Simulation summary

Calculations on CuFeSb [P4/nmm] with r2SCAN yield a volume of 16 Å³ per atom.
Calculations on LiZrCu2Au2 [Imm2] with r2SCAN yield a volume of 16 Å³ per atom.
Calculations on ordered Ga0.75Al0.25As0.875Sb0.125 [Cm] with PBEsol yield a volume of 24 Å³ per atom.
Calculations on Zr3CN [Imm2] with HSE06 yield a volume of 15 Å³ per atom.
Calculations on Au5Ag4 [I4/mmm] with EAM (force field) yield a volume of 17 Å³ per atom.
With r2SCAN+D4, we obtain for MgBi2O4 [C2/m] a volume of 15 Å³ per atom.
With PBEsol, we obtain for CuAgZnSiTe4 [C2] a volume of 28 Å³ per atom.
Calculations on CrCo3 [I4/mmm] with r2SCAN (remark: doubtful) yield a volume of 11 Å³ per atom.
Calculations on Ti13Ni2 [P-1] with PBEsol yield a volume of 16 Å³ per atom.
With r2SCAN, we obtain for CuGaTeS [Cc] a volume of 23 Å³ per atom.
With PBEsol, we obtain for CuBiSF2 [Cmcm] a volume of 17 Å³ per atom.
Calculations on SmTiGe [I4/mmm] with r2SCAN (remark: doubtful: the cell isn't fully relaxed) yield a volume of 23 Å³ per atom. As measured, it has a volume of 21.49 Å³/atom (diffraction).
With EAM (force field), we obtain for Ti2Ni3Cu [P-3m1] a volume of 13 Å³ per atom.
With r2SCAN, we obtain for YNbN2O [Ima2] a volume of 13 Å³ per atom.
With PBEsol, we obtain for α-CaAlF5 [C2/c] a volume of 13 Å³ per atom. Experiment gives it a volume of 13.09 Å³/atom (diffraction).
Calculations on SrNiGeN [P4/nmm] with PET-OMat-S (machine-learned potential) yield a volume of 17 Å³ per atom.